When orthorhombic MgSiPAs (I212121) is calculated with BEEF-vdW, the lowest q = 0 optical phonon frequency ν_opt (minus sign if imaginary) is 98.37 cm^-1.

We ran N12 on trigonal In2AlP2As (P3m1) ((0001) in-plane biaxial strain of +0.5%) and found that its volume per atom is 24.2 Å3/atom.

We ran PET-OMAD-S (machine-learned potential) on Ca3MgSc2Ag6 (I4mm) and found that its volume per atom is 21.4 Å3/atom.

When monoclinic CuCdAlS3 (Cm) is calculated with MACE-MPA-0 (machine-learned potential), the lowest q = 0 optical phonon frequency ν_opt (minus sign if imaginary) is 58.10 cm^-1.

We ran GGA-PBEsol on tetragonal ordered Hf0.5Ti2.5WZn2 (I4/mmm) and found that its volume per atom is 15.7 Å3/atom.

We ran r2SCAN meta-GGA on monoclinic Cu2Au2Ag (C2/c) ((001) in-plane biaxial strain of +0.75%) (remark: without LO-TO splitting) and found that its maximum zone-center phonon frequency (no LO-TO splitting) is 204 cm^-1.

When beta-selenious anhydride (Pmc21) ((001) in-plane biaxial strain of +0.8%) is calculated with GW (G₀W₀@r2SCAN), the theoretical band-gap energy is 5.64 eV.

We ran r2SCAN+SOC on SnVS3Se (P3m1) and found that its theoretical band-gap energy is 0.00 eV.

We ran AM05 on rhombohedral SrRhCl6 (R-3m) (remark: doubtful: it includes the strain energy of another functional's geometry) and found that its E_form is -1.12 eV/atom.

We ran GGA-PBEsol on Hf2TiAg (P4/mmm) and found that its Debye temperature from elastic constants is 266.5 K.

We ran PET-OMat-S (machine-learned potential) on hexagonal AgF (silver monofluoride) (P63/mmc) ((0001) in-plane biaxial strain of +2.4%) and found that its E_strain is 1.556 meV atom⁻¹ and its avg. in-plane stress (+ = tension) is 0.730 GPa.

We ran r2SCAN+D4 on trigonal ordered Cd0.25Zn0.75Se0.75Te0.25 (P3m1) (-0.75% strain applied along the [11-20] axis) and found that its theoretical minimum vertical band gap is 0.232 eV.

We ran GGA-PBEsol on ReCr5 (P2/m) (remark: doubtful: it relaxed to a cell whose proportions differ from the given one's by over 8%) and found that its DOS near EF (about ±0.4 eV) is 0.939 states/eV per atom, its maximum phonon frequency at Γ (simulation cell) is 332.7 cm^-1 and its largest on-site spin moment is 0.512 μ_B.

When chalcopyrite AgGaS2 (I-42d) (+3% biaxial strain in the (110) plane) is calculated with GGA-PBEsol, the volume per atom is 21.7 Å3/atom. Experimentally, unstrained AgGaS2 (I-42d) has a volume of 21.30 Å³/atom (diffraction).

We ran MACE-MPA-0 (machine-learned potential) on monoclinic Ba3Zn2P4 (C2/m) and found that its lowest q = 0 optical phonon frequency ν_opt (minus sign if imaginary) is 57.08 cm^-1.

When tetragonal TiVC (I-42d) is calculated with PET-MAD-S 1.6 (machine-learned potential), the compression modulus is 209 GPa.